| Compound | Space group | System | Functional | Remark | Atomic volume [Å³/atom] | expt. |
|---|---|---|---|---|---|---|
| C5H8N4O4 | Cc | at 2 GPa | SevenNet-0+D3(BJ) (machine-learned potential) | - | 8.4 | C5H8N4O4 (Cc) at ambient pressure: volume 9.37 Å³/atom (100 K, diffraction) |
| Mn3Co5 | #25 | - | MACE-MPA-0 (machine-learned potential) | - | 10.7 | - |
| Cs2AgBiCl6 double perovskite | Fm-3m | - | r²SCAN | - | 31.5 | volume 31.43 Å³/atom (293 K, diffraction) |
| Zr6CuGa2 | P-62m | - | GGA-PBEsol | - | 19.5 | - |
| CSe2 | #136 | under 4 GPa | r²SCAN+D3(BJ) | - | 23.0 | - |
| Pt2CuAl4 | #166 | - | r²SCAN | - | 15.1 | - |
| AgVS2 | #194 | - | r²SCAN | - | 17.4 | - |
| Ti3Co5 | Cmmm | +0.5% uniaxial strain along [001] | GGA-PBEsol | - | 11.8 | - |
| Sn2Cd3STe4 | C2/m | - | SevenNet-l3i5 (machine-learned potential) | - | 29.1 | - |
| Cu2HgSiS4 | #121 | - | r²SCAN | - | 19.2 | - |
| Cr2Co5Ni | I4/mmm | - | PET-OMat-S (machine-learned potential) | - | 10.8 | - |
| CaWO4 | #88 | +1% biaxial strain parallel to (100) | GGA-PBEsol | - | 13.0 | unstrained CaWO4 (I41/a): volume 13.04 Å³/atom (298 K, diffraction) |
| Ni3PtPd3Al | C2/c | - | PET-OMat-S (machine-learned potential) | - | 13.5 | - |
| C18H14O2Se2 | P-1 | +3% biaxial strain in the (001) plane | r²SCAN+D4 | - | 11.1 | - |
| CO2 | #136 | under 1 GPa | rev-vdW-DF2 | - | 13.0 | CO2 (Pa-3) at ambient pressure: volume 14.82 Å³/atom (150 K, diffraction) |
| WS3 | #221 | +1% uniaxial strain parallel to [111] | r²SCAN | doubtful: the k-mesh, or the interpolation on it, may be too coarse | 25.5 | - |
| La3FeAl2O9 | #65 | -1.6% uniaxial strain parallel to [010] | GGA-PBEsol | doubtful | 10.7 | - |
| MgVO3 | #63 | - | MACE-MPA-0 (machine-learned potential) | - | 14.6 | MgVO3 (Cmmm): volume 13.88 Å³/atom (diffraction) |
| La2Au6Al | P-3m1 | -1.6% uniaxial strain along [0001] | r²SCAN | - | 21.6 | - |
| Co4ZnAl3 | #123 | - | LDA | - | 10.9 | - |
| Pb2NbO4 | #139 | - | GGA-PBEsol | - | 14.9 | - |
| MgHg3S4 | #160 | - | r²SCAN | - | 25.2 | - |
| stannite-type Cu2ZnSiTe4 | - | -1.5% uniaxial strain parallel to [110] | HSE | - | 26.6 | - |
| AuZn2Ge | #123 | - | SCAN | - | 16.0 | - |